Computed values

compound & symmetry & method & result & measured \\
\hline
ordered In$_{0.5}$Al$_{0.5}$O & I$\bar{4}$2d, tetragonal & HSE06 & calculated minimum direct energy gap 2.55 eV; crystal density 4.81 g/cc; ΔE vs. competing phases 254 meV atom⁻¹ & - \\
Y$_3$O$_4$Br & R$\bar{3}$m, rhombohedral & HSE06 & calculated minimum direct energy gap 4.79 eV & - \\
PbSn$_4$SiO$_4$(PO$_4$)$_2$ & P2$_1$, monoclinic & r2SCAN+rVV10 & calculated minimum direct energy gap 3.32 eV & - \\
chalcopyrite beryllium silicon nitride & - & r2SCAN & calculated minimum direct energy gap 4.20 eV & - \\
NaZnP & P4/nmm, tetragonal & HSE06 & calculated minimum direct energy gap 1.77 eV & - \\
BN & R3m & HSE06 & calculated minimum direct energy gap 5.38 eV & BN (hexagonal layered, P63/mmc): smallest direct gap = 6.36 eV (film, 300 K, photocurrent excitation spectroscopy) \\
RaSrHfSnO$_6$ & Pmmm, orthorhombic & HSE06 & calculated minimum direct energy gap 5.16 eV; crystal density 8.29 g/cc; ΔE vs. competing phases 25 meV atom⁻¹ & - \\
low-cristobalite gallium phosphate & - & r2SCANh & calculated minimum direct energy gap 6.39 eV; crystal density 3.25 g/cc & density = 3.26 g/cm³ (orthorhombic (pseudotetragonal), metastable modification, X-ray density); GaPO4 (P3121): band gap = 7.1 eV \\
rubidium monophosphide & P2$_1$2$_1$2$_1$, orthorhombic & HSE06 & calculated minimum direct energy gap 1.67 eV & - \\
NaLi2BO3 & Imm2 & r2SCAN & calculated minimum direct energy gap 5.86 eV & - \\
GaAsCl & P$\bar{3}$m1, trigonal & HSE06 & calculated minimum direct energy gap 1.23 eV & - \\
NaBeSb & P6$_3$/mmc, hexagonal & HSE06 & calculated minimum direct energy gap 2.13 eV & - \\
RbSiH3 & R3m & HSE06 & calculated minimum direct energy gap 3.68 eV & - \\
AgP2 & P21/c & HSE06 & calculated minimum direct energy gap 1.43 eV & - \\
CsNbS$_2$ & P6$_3$/mmc, hexagonal & HSE06 & calculated minimum direct energy gap 1.34 eV & - \\
NaCaInAs$_2$ & Cmc2$_1$, orthorhombic & HSE06 & calculated minimum direct energy gap 0.77 eV; crystal density 4.46 g/cc & - \\